First-principles data

Formula  Space group  Theory  V/N [Å³/atom]  lab value
BaCoN  Pnma  r²SCAN  20.7  -
Lu₇ThV₅Re₂OsB₃₂  Pm  HSE  9.9  -
Zn₂BeTe₂Se  Cmc2₁  r2SCAN+rVV10  24.1  -
MnV₂O₆  Pbcn  r²SCAN  10.1  MnV2O6 (C2/m): volume 11.39 Å³/atom (diffraction)